Calculated properties

Formula  Symmetry  Case  Theory  Remark  Result  measured
cubic perovskite BaO₃Zr  -  -  r2SCAN+D3(BJ)-ATM  -  static dielectric constant 51.6  static permittivity = 43 (cubic perovskite)
Cd3HgTe4  R3m  +1.5% uniaxial strain along [1-100]  HSE06  -  lattice constant a 4.687 Å; lattice constant c 45.30 Å; density 6.125 g/cm³; mean distance to the nearest neighbour 2.845 Å; shortest distance from Te to its first shell of neighbours 2.844 Å; longest distance from Te to its first shell of neighbours 2.854 Å  -
Cd₂MgS₃  Immm  +4.5% [010]/[001] shear strain  PBEsol+D3  -  calculated smallest direct gap 0.620 eV  -
ordered K₀.₂₅Na₀.₂₅Li₀.₅BeSb₀.₅P₀.₅  Cm  -  PBEsol  -  elastic Debye temperature 362.0 K  -
ordered Mg₀.₂Cd₀.₂Zn₀.₆Se  R3m  cell parameters taken from MgCdZn₃S₅  HSE06  -  calculated smallest direct gap 2.488 eV  -
BrCl₅Na₂Th  Cm  -  r2SCAN+D3(BJ)-ATM  -  mean electronic relative permittivity 2.676; long-wavelength refractive index (mean over directions) 1.636  -
Hg6ZnS2Se5  R3m  -  PET-OMAD-S (machine-learned potential)  -  formation energy -0.25 eV/atom  -
BBr₂KO₃Zn₂  R32  -  PBEsol+U  -  calculated band gap 3.98 eV  optical gap = 5.93 eV (UV absorption)
Cl₆LiRbSn  P312  under 4 GPa  r2SCAN  without LO-TO splitting  highest zone-center phonon 351 cm-1  -
AlAsGa₂P₂  I4̄m2  under 1 GPa  PBEsol  -  calculated smallest direct gap 1.383 eV  -
ordered SnMgS₁.₅Se₀.₅  Pmm2  -  PET-MAD-S 1.6 (machine-learned potential)  -  formation energy -0.81 eV/atom  -
N₄Ta₃W₃  P4mm  -  PET-OMat-S (machine-learned potential)  -  volume 11.9 Å³/atom  -